Computed values

Li<sub>6</sub>S<sub>2</sub>HBr [#5] by PBEsol => theoretical lowest direct bandgap 3.726 eV
Mn<sub>3</sub>Zn [#139] by revPBE => net spin moment 0.62 μB/atom
ordered Ga<sub>0.25</sub>Al<sub>0.75</sub>N [#12] by SevenNet-0+D3(BJ) (machine-learned potential) => V/N 10.0 Å³ per atom
MgHgS2 [R3m] by PBE+D3 => bulk modulus 59 GPa
TaPtS4 [P2/m] by rSCAN => N(E) within ~0.2 eV of E<sub>F</sub> 0.551 states/eV per atom
Zn<sub>3</sub>InGaO<sub>6</sub> [#160], ε_[0001] = +3%, uniaxial by LDA => directionally averaged hole effective mass (harmonic mean) 0.795 m_0
MgMnF<sub>4</sub> [#65], ε_[010] = +3%, uniaxial by RPBE => largest atomic spin magnetic moment 4.677 Bohr magnetons, E(ε) − E(0) 4.956 meV per atom, axial stress under uniaxial loading (tensile positive) 3.817 GPa
YInN<sub>2</sub> [#166] by PBE => V/N 13.8 Å³ per atom
CrTiWN3 [P-3m1] by LAK => theoretical electronic band gap 0.00 eV
ScVSi<sub>2</sub> [#26], ε_[001] = +3%, uniaxial by PBEsol => V/N 15.2 Å³ per atom
Li<sub>2</sub>Zn<sub>2</sub>GaSb [#6], ε<sub>biax</sub> = -3.6% in the (001) plane by PBE+D3(BJ) => N(E) within ~0.4 eV of E<sub>F</sub> 0.157 states/eV per atom
Pb2SeSO6 [Pm], +2% biaxial strain in the (010) plane by HSE06@PBE => theoretical electronic band gap 4.12 eV
vacancy-ordered double perovskite cesium hexabromostannate(IV) [#225] by LDA => V/N 32.1 Å³ per atom
InB<sub>2</sub>N<sub>2</sub>P [#156] by PBEsol (remark: without LO-TO splitting) => highest phonon wavenumber at q = 0 (without LO–TO splitting) 962 cm-1
ordered Si<sub>0.5</sub>Ge<sub>0.5</sub> [#44] by GFN1-xTB (tight binding) => transverse sound velocity v<sub>t</sub> of the polycrystalline aggregate 3.291 km s⁻¹, Debye temperature from elastic constants 383.5 K
mullite-type Bi<sub>2</sub>Al<sub>4</sub>O<sub>9</sub> by PET-OMat-S+D3(BJ) (machine-learned potential) => V/N 12.0 Å³ per atom [lab value: volume 11.90 Å³/atom (diffraction)]
WS<sub>3</sub> (tungsten(VI) sulfide) [#221], (111)-plane biaxial strain: +2.4%, cell clamped out of plane by r2SCAN (remark: doubtful) => min. optical phonon freq. at Γ (imag. as negative) -118.4 cm-1
Zn<sub>2</sub>SiGeP<sub>4</sub> [#7], (010)-plane biaxial strain: +3.6%, cell clamped out of plane by PET-OMat-S+D3(BJ) (machine-learned potential) => E(ε) − E(0) 30.04 meV per atom, average in-plane normal stress (+ tensile, − compressive) 6.383 GPa
ordered Ge<sub>0.25</sub>Si<sub>0.75</sub>O<sub>2</sub> [#42] by PBE => theoretical electronic band gap 4.39 eV
CoI<sub>2</sub> (cobaltous iodide) [#164] by LDA => second-order elastic constant C<sub>11</sub> 108.8 GPa, second-order elastic constant C<sub>12</sub> 40.11 GPa, second-order elastic constant C<sub>13</sub> 25.01 GPa, second-order elastic constant C<sub>33</sub> 45.71 GPa, second-order elastic constant C<sub>44</sub> 16.61 GPa, Poisson's ratio (Hill) 0.279
YAlS<sub>3</sub> [#74] by SevenNet-0 (machine-learned potential) => V/N 20.3 Å³ per atom
Zn2SSe [P-4m2], +1.5% biaxial strain in the (100) plane by PBE0@PBE => theoretical electronic band gap 3.29 eV
Sr3SbCl3 [Pm-3m] by PBEsol (remark: without LO-TO splitting) => highest phonon wavenumber at q = 0 (without LO–TO splitting) 185 cm-1
Ga<sub>3</sub>Al<sub>2</sub>InSb<sub>6</sub> [#8], ε_[100] = +0.8%, uniaxial by PBEsol => maximum distance from In to its first-shell neighbors 3.309 Å